MgOs3B4 (Cmcm): calculated and measured properties

Volume. Calculations give 10.5 Å³/atom with r2SCAN, 10.64 Å³/atom with PBE and 10.45 Å³/atom with r2SCAN+rVV10. In the lab it is 10.53 Å³/atom (diffraction).